Simulation summary

| compound | symmetry | system | method | remark | result | lab value |
|---|---|---|---|---|---|---|
| hexagonal CsMgCl3 | P63/mmc | - | HSE03 | - | computed E$_{g}$^dir 6.207 eV | band gap 8.5 eV |
| FeNiBi$_{2}$ | Cmmm, #65 | - | MACE-MPA-0 (machine-learned potential) | - | Voigt–Reuss–Hill shear modulus 24.55 GPa; Young's modulus (Voigt–Reuss–Hill average) 66.73 GPa; Poisson's ratio (Voigt–Reuss–Hill average) 0.359; aggregate compressional wave velocity V$_{P}$ 3.210 km s⁻¹; transverse acoustic velocity v$_{T}$ in polycrystalline form 1.506 km s⁻¹; θ$_{D}$^el 184.6 K | - |
| SnSe | - | sheet, -0.75% biaxial strain in its plane | HSE06@PBE | - | CBM depth below vacuum 3.26 eV | - |
| K2Sr3La2O7 | Immm | -1.2% uniaxial strain along [100] | DFT-PBEsol | - | distance from O to its farthest first-shell neighbor 2.823 Å; average transverse strain 0.325 % | - |
| Al$_{2}$AsSb | R3m, #160 | -1.5% isotropic strain within the (0001) plane | PBEsol0 | - | computed E$_{g}$ 1.78 eV | - |
| SnSi$_{3}$O$_{8}$ | P2/m, #10 | uniaxially strained by +1.5% along [001], zero transverse strain | rigid-ion Morse (force field) | - | elastic strain energy 2.927 meV per atom; uniaxial stress (tension positive) 6.699 GPa | - |
| Ba2ZrTiO6 | P4/mmm | +1% uniaxial strain along [001] | DFT-PBEsol | doubtful | directionally averaged hole effective mass (harmonic mean) 1.254 m_0 | - |
| Ni6BSn2 | P-62m | - | DFT (LDA) | - | atomic volume 11.8 Å^3/atom | - |
| L10 TiGa | P4/mmm | +2.4% biaxial strain in the (001) plane, other dimensions held | DFT-PBEsol | without LO-TO splitting | maximum zone-center phonon frequency (no LO-TO splitting) 253 cm^-1 | - |
| 1T-TiSe$_{2}$ | P-3m1, #164 | - | rev-vdW-DF2 | without LO-TO splitting | maximum zone-center phonon frequency (no LO-TO splitting) 298 cm^-1 | - |
| W$_{2}$TeO$_{9}$ | Cmmm, #65 | uniaxially strained by -3.6% along [001], zero transverse strain | PET-OMat-S (machine-learned potential) | - | elastic strain energy 37.20 meV per atom; uniaxial stress (tension positive) -22.89 GPa | - |
| RbCs$_{4}$I$_{3}$Br$_{2}$ | P4/mmm, #123 | - | HSE06@PBE | - | computed E$_{g}$ 4.44 eV | - |
| TiBiFe₂O₆ | R3, rhombohedral | at 12 GPa | SCAN | - | net magnetization 0.02 μB per atom | - |
| Mn$_{3}$Fe$_{5}$ | Cmm2, #35 | - | DFT (LDA) | - | net magnetization 1.50 μB per atom | - |
| NbN | I4$_{1}$md, #109 | - | DFT-PBE | - | Voigt–Reuss–Hill shear modulus 232.8 GPa; Young's modulus (Voigt–Reuss–Hill average) 560.0 GPa; elastic modulus C$_{11}$ 687.5 GPa; elastic modulus C$_{12}$ 143.1 GPa; elastic modulus C$_{13}$ 139.4 GPa | NbN (phase not stated): shear modulus 156 GPa (isotropic average); NbN (ε, hexagonal, P63/mmc): Young's modulus 480 GPa |
| Al$_{4}$PAs$_{3}$ | Pmm2, #25 | (001) biaxial strain, ε$_{∥}$ = +3%, ε$_{⊥}$ = 0 | DFT-PBEsol | doubtful | ε(0) 12.0 | - |